DFT results

Crystal & Space group & Case & Theory & Remark & Result & measured \\
\hline
barium aluminum selenide (Ba2Al2Se5) & P-3m1, trigonal & - & vdW-DF3-opt1 & doubtful & m_e* 0.25 m_e & - \\
Ru3Zr2Si & P-3m1 & - & PET-OMAD-S (machine-learned potential) & - & K_0 211 GPa & - \\
Mg2YAg3 intermetallic & P4/mmm, tetragonal & - & LDA & - & E_f -0.28 eV atom⁻¹ & - \\
Ba2Zn2SiPb & P-6m2, hexagonal & - & LDA & - & E_f -0.38 eV atom⁻¹ & - \\
calcium magnesium phosphide (CaMg5P4) & P-3m1, trigonal & - & r2SCAN & - & lowest optical phonon frequency at Γ (imaginary shown as negative) 88.82 cm-1; mean electronic dielectric constant ε_∞ 7.414; orientationally averaged refractive index in the long-wavelength limit 2.723; optical anisotropy Δn (n_e − n_o) 0.087 & - \\
antiferroelectric KCN & - & - & LDA & - & E_f -0.26 eV atom⁻¹ & KCN (Fm-3m): formation enthalpy -28.1 kcal/mol (298 K) \\
molybdenum iron scandium nitride (MoFe2ScN) & P4/mmm, tetragonal & - & PBEsol & not the ground state & magnetic moment 0.75 μB/atom & - \\
FrBrCl & C2/m, monoclinic & - & AK13 & doubtful & m_e* 3.89 m_e & - \\
SrGeF6 & Fm-3m, cubic & - & HSE06 & - & Poisson's ratio (Hill) 0.326 & - \\
vanadium silicide (VSi) & P213, cubic & - & PET-OMAD-S (machine-learned potential) & without LO-TO splitting & ω_max(Γ) 457 cm-1 & - \\
Li3In intermetallic & Fm-3m, cubic & under 3 GPa & PBEsol & - & average volume per atom 16.1 Å3/atom & - \\
AlB2-type CrB2 & - & - & r2SCAN & - & DOS within ~0.2 eV of E_F 0.401 states/eV per atom; mean Fermi velocity ⟨v_F⟩ 3.211 10⁵ m/s; spin polarization P close to the Fermi level 68.60 %; largest local magnetic moment (spin contribution) 2.080 μB & ordered moment 0.5 μB (for Cr, in a cycloidal order, by neutron scattering, on a very thin sample) \\
lithium vanadium oxide (Li5VO5) & C2/m, monoclinic & - & CAM-B3LYP & without LO-TO splitting & ω_max(Γ) 750 cm-1 & - \\
Ga4InP3As2 & R3m, rhombohedral & under 1.5 GPa & r2SCAN & - & calculated E_gap 1.25 eV & - \\
HgRb2Br3Cl & Cm, monoclinic & at the lattice parameters of K2HgBr3Cl & PBEsol & without LO-TO splitting & ω_max(Γ) 248 cm-1 & - \\
Mg2Cd2STe2Se & Amm2, orthorhombic & - & r2SCAN & - & total (electronic + ionic) dielectric constant 8.6 & - \\
ordered W0.5Mo0.5O3 & R3m, rhombohedral & +2% uniaxial deformation along [0001], cell otherwise fixed & mBEEF & - & energy relative to the unstrained structure 2.474 meV atom⁻¹; stress along the uniaxial loading direction (positive for tension) 3.309 GPa & - \\
scandium indium aluminum nitride (Sc2InAlN4) & C2/m, monoclinic & - & rSCAN & - & hole conductivity effective mass (directional harmonic mean) 0.658 m_e & - \\
Ti2TaW3 intermetallic & Cmmm, orthorhombic & - & EAM (force field) & - & lowest optical phonon frequency at Γ (imaginary shown as negative) 86.24 cm-1 & - \\
Ba2LaNbO6 & I4/m & +0.8% uniaxial strain along [100] & LDA & - & calculated E_gap 3.08 eV & - \\
ordered Mg0.5Zn0.5O & Cmmm, orthorhombic & under 4.5 GPa & TASK & - & calculated minimum direct energy gap 3.863 eV & Mg0.5Zn0.5O (alloy, P63mc): band gap 4.5 eV (film) \\
Rb2InSbTe4 & P2/m & on the lattice of Rb2YSbTe4 & HSE06 & - & calculated E_gap 0.81 eV & - \\
La5YAu4In2 & I4mm & on the lattice of La5YAu4Ag2 & r2SCAN+SOC & doubtful: the average over energy may be far from the value at the Fermi level itself, and can even change the other way & DOS within ~0.4 eV of E_F 0.756 states/eV per atom & - \\
ZrHf3CN3 & Pm-3m, cubic & - & r2SCAN & - & K_0 276 GPa & - \\
In3BN2P2 & Pm, monoclinic & at the lattice parameters of Ga3BN2P2 & r2SCAN & - & mean NN distance 1.871 Å; average In-site bond length (first coordination sphere) 2.103 Å & - \\
cesium zinc bismuth arsenide (CsZn4BiAs2) & P4/mmm, tetragonal & uniaxially strained by -2% along [001] & HSE06 & - & energy relative to the unstrained structure 1.387 meV atom⁻¹; stress along the uniaxial loading direction (positive for tension) -0.817 GPa & - \\
VAu5 intermetallic & P2/m, monoclinic & +0.75% equibiaxial strain in (001) & HSE06 & - & calculated E_gap 0.00 eV & - \\
Zr4CdGa intermetallic & I422, tetragonal & uniaxially strained by -1% along [110] & r2SCAN+SOC & - & DOS within ~0.2 eV of E_F 1.072 states/eV per atom; energy relative to the unstrained structure 0.686 meV atom⁻¹; stress along the uniaxial loading direction (positive for tension) -0.844 GPa & - \\
magnesium cadmium zinc telluride (Mg2CdZn3Te6) & P3m1, trigonal & - & PBEsol & - & Debye temperature from elastic constants 188.5 K & - \\
cesium zinc bismuth bromide (CsZnBiBr6) & P312, trigonal & at the lattice parameters of CsCdBiBr6 & HSE06+BSE & - & binding energy E_b of the lowest-energy direct exciton 1.061 eV; first bright exciton energy E_X 3.369 eV; refractive index at 589 nm including excitonic effects 2.203 & - \\
vanadium molybdenum telluride (V2MoTe6) & C2/m, monoclinic & - & vdW-DF-C09 & - & average volume per atom 24.4 Å3/atom & - \\
Mg2Sn4S5Se & Pmm2 & - & r2SCAN+SOC & - & E_f -0.76 eV atom⁻¹ & - \\